- CaAs (P-62m): PBEsol volume 25.7 Å³/atom [measured: volume = 26.39 Å³/atom (diffraction)]